DFT results

compound  symmetry  case  functional  remark  result  experimental value
kotulskite (palladium monotelluride)  P6₃/mmc  -1.2% biaxial strain in the (10-10) plane  r2SCAN meta-GGA  -  volume 22 Å³/atom  unstrained PdTe (P63/mmc): volume 21.17 Å³/atom (diffraction)
hexagonal HfGe (hafnium germanide)  P6₃/mmc  started as wurtzite  DFT (PBEsol)  -  volume 24 Å³/atom  -
Mn2FeIn  P4/mmm  -  r2SCAN meta-GGA  doubtful: it relaxed to a cell whose proportions differ from the given one's by over 8%; without LO-TO splitting  top optical phonon 234 cm-1  -
tetragonal CuIn₃P₂Te₂  P-4m2  -  PET-OMat-S+D3(BJ) (machine-learned potential)  -  bulk modulus 56 GPa  -
tetragonal NbCo₃Al₂ intermetallic  P4/mmm  -  HSE06 hybrid DFT  -  density of states within about 0.4 eV of the Fermi level 0.350 states/eV per atom  -
monoclinic barium aluminate  C2  -  HSE06 hybrid DFT  -  calculated band gap 5.6 eV  BaAl2O4 (P63): band gap 5.8 eV (approximate)
tetragonal AgZnNO₄  I-4  -  MACE-MPA-0 (machine-learned potential)  without LO-TO splitting  top optical phonon 762 cm-1  -
zinc-blende GaN  F-43m  +2% biaxial strain in the (110) plane  HSE06 hybrid DFT  -  calculated band gap 2.6 eV  unstrained GaN (zincblende, F-43m): band gap 3.3 eV (0 K)